| Crystal | Space group | Case | Method | Computed smallest direct gap [eV] | experimental value |
|---|---|---|---|---|---|
| ordered W0.5Mo0.5Te2 | Pmmn | +0.75% uniaxial deformation along [001] | HSE06@PBE | 1.290 | - |
| ordered W0.5Mo0.5S1.5Se0.5 | Cm | +1.5% biaxial strain parallel to (100) | HSE06@PBE | 1.919 | - |
| HfGeO4 | P-4m2 | at 4 GPa | PBE0@PBE | 3.236 | - |
| SnSi4C5 | P3m1 | at 1.5 GPa | GW (G₀W₀@PBE) | 3.034 | - |
| Si8CGe7 | C2 | +1.5% biaxial strain parallel to (001) | HSE06@PBE | 0.976 | - |
| hexagonal CdTe | - | - | B3LYP | 1.615 | CdTe (P63mc): band gap 1.47 eV (film, UV-Vis absorption) |
| ordered Hg0.5Zn0.5S | P3m1 | at 3 GPa | PBE0@PBE | 1.986 | - |
| ordered Sn0.5Ge0.5Se0.5Te0.5 | R3m | +1% biaxial strain parallel to (11-20) | PBE0@PBE | 1.135 | - |
| YOI | P4/nmm | on the lattice of LaOI | PBE+D3(BJ) | 3.300 | - |
| In6WO12 | R-3 | -1% uniaxial strain along [11-20] | r²SCAN | 2.733 | - |
| RbInZr2O6 | I-42m | - | DFT-LDA | 1.944 | - |
| ordered Mg0.25Cd0.5Zn0.25Te | Cm | - | GGA-PBEsol | 1.074 | - |
| W2MoS6 | - | 2D slab, -0.5% in-plane biaxial strain | GGA-PBEsol | 1.914 | - |
| rock-salt TlBr | - | - | GW (G₀W₀@PBE) | 3.578 | TlBr (Pm-3m): smallest direct gap 3.05 eV (optical) |
| Al2PAs | R3m | +0.5% biaxial strain in the (0001) plane | PBE+D3 | 2.186 | - |
| Pb2BiTaO6 | Fm-3m | - | r²SCAN | 1.181 | - |